First-principles data

GGA-PBEsol run on YAuBi2 [P4/mmm], neutral Au vacancy, 32-atom cell finished: density of states within about 0.4 eV of the Fermi level = 0.475 states/eV per atom
r2SCAN0 run on β-yttrium pyrosilicate, silver substituting for silicon, 1 in every 6 substituted (remark: doubtful) finished: calculated widest gap near the Fermi level = 3.545 eV
GGA-PBEsol run on ZrPt₄Pd(010) surface [Cmcm], 17.8 Å thick film finished: work function = 4.8 eV
GGA-PBEsol run on VMnRuZn [F-43m] (remark: doubtful) finished: lowest optical phonon at the zone centre (negative if imaginary) = 209.2 cm⁻¹
GGA-PBEsol run on HfWN(112̄0) surface [P3m1], 7.8 Å thick film finished: density of states within about 0.2 eV of the Fermi level = 0.618 states/eV per atom
HSE run on CeRuSiH [P4/nmm] finished: calculated band gap = 0.0 eV; vs observed: band gap 0 eV (a metal, no gap)
HSE run on Ga₄NP₂As [Pm], neutral gallium on the phosphorus site (site 2 of 2), 32-atom host supercell, chemical potentials taken from the elemental phases finished: defect formation energy = 2.6 eV
SevenNet-0 (machine-learned potential) run on BeZn3S2Se2 [R3m], (11-20) surface, 9.5 Å film finished: surface energy = 0.4 J/m2
SOGGA run on triclinic copper(II) tungstate [P1̄], scandium substituting for tungsten, 1 in every 4 substituted (remark: not the ground state) finished: net spin moment of the cell = 2.976 μB, largest spin moment on one atom = 0.830 μB
r2SCAN+rVV10 run on NbWMo₂Se₈ [Cm], neutral selenium monovacancy (site 2 of 8), supercell size: 24 atoms (remark: doubtful: the cells may differ in a second way, such as a distortion that only some of them made, so their differences needn't come from the stated change) finished: largest shift of a host atom = 0.061 Å
r²SCAN run on BaSrPtSi, (11-20) film, about 11 Å thick (on the ordered crystal's own axes) finished: density of states within about 0.2 eV of the Fermi level = 0.755 states/eV per atom
HSE run on PdNi₂B(001) surface [Cmcm], 13.3 Å thick film finished: work function = 4.1 eV
SG4 run on TiCuAl₂ [R3̄m], zinc substituting for copper (next to 6 Cu and 6 Ti), 1 in every 8 substituted (remark: doubtful: the average over energy may be far from the value at the Fermi level itself, and can even change the other way) finished: density of states within about 0.4 eV of the Fermi level = 0.749 states/eV per atom
DD-r2SCANH run on Cd₅ZnSe₅Te [P1], sulfur substituting for selenium (site 2 of 5), 1 in every 10 substituted finished: calculated widest gap near the Fermi level = 1.667 eV, calculated gap between filled and empty levels = 1.667 eV
PET-OMat-S (machine-learned potential) run on Ta₄TiRu₇ [P3m1] (remark: doubtful: the cell and its end members may not have kept one structure) finished: energy of mixing from Ti5Ru7 and Ta5Ru7 in the P-3m1 structure = 7.254 meV/atom
HISS run on CuBiO3 [P21/c], (001) surface, 8.4 Å film finished: electron affinity = 4.4 eV
MACE-MPA-0 (machine-learned potential) run on ZrGeO4 [P21/c], (010) surface, 7.0 Å film finished: surface energy = 0.9 J/m2
GGA-PBEsol run on Ta5Mo [C2/m], (100) surface, 4.9 Å film finished: work function = 3.8 eV
PBEsol+DMFT run on γ′-TaCo₃(311) surface, 4.3 Å thick film finished: calculated band gap = 0.0 eV
SCAN+rVV10 run on Mg₂Pd₃Si [R3̄m], germanium substituting for silicon, 1 in every 4 substituted finished: density of states within about 0.4 eV of the Fermi level = 0.252 states/eV per atom
optB86b-vdW run on laitakarite (Bi₄Se₃), indium substituting for bismuth (6-fold site), 1 in every 16 substituted (remark: doubtful: it includes the strain energy of another functional's geometry) finished: substitution energy = 0.0 eV
r²SCAN run on Sr2GeO4 [I4/mmm], neutral Sr interstitial, 35-atom cell, from the pure elements finished: defect formation energy = 5.8 eV
r²SCAN run on Pu₄Sb₃P [Pm3̄m] finished: net moment = 2.5 μB/atom
TM run on rubidium uranate [I4/mmm], neutral rubidium monovacancy, 35-atom host supercell, chemical potentials taken from the elemental phases (remark: doubtful: it includes the strain energy of another functional's geometry) finished: defect formation energy = 4.1 eV
r2SCAN+SOC run on PdSbF₆ [Fm3̄m], lead substituting for antimony, 1 in every 4 substituted finished: density of states within about 0.4 eV of the Fermi level = 0.263 states/eV per atom
HSE run on Ca₂AgO₆At [R3], chlorine substituting for astatine, 1 in every 4 substituted finished: calculated widest gap near the Fermi level = 1.623 eV, calculated gap between filled and empty levels = 0.273 eV
HSE run on nickel monosilicide [Pmmn], carbon substituting for silicon, 1 in every 16 substituted finished: density of states within about 0.4 eV of the Fermi level = 0.205 states/eV per atom
HSE run on alpha-manganese dioxide(110) surface, 13.7 Å thick film (remark: not the ground state) finished: calculated band gap = 1.6 eV; vs observed: bulk MnO2 (α, I4/m): band gap 1.3 eV
GGA-PBEsol run on NiAs-type titanium monoselenide [P6₃/mmc], molybdenum substituting for titanium, 1 in every 18 substituted finished: density of states within about 0.4 eV of the Fermi level = 0.632 states/eV per atom
r2SCAN+SOC run on TaMoCuAl₈ [Cm], neutral aluminum monovacancy (next to 8 Al, 2 Mo and 2 Ta), 33-atom host supercell, chemical potentials taken from the elemental phases finished: defect formation energy = 2.0 eV
r2SCAN+rVV10 run on Ti₃AlN₂ MAX phase, molybdenum substituting for titanium (6-fold site), 1 in every 24 substituted finished: density of states within about 0.4 eV of the Fermi level = 0.439 states/eV per atom
GGA-PBEsol run on Ba₂Ag₃Se₂S₂ [I4/mmm] finished: lowest optical phonon at the zone centre (negative if imaginary) = -49.18 cm⁻¹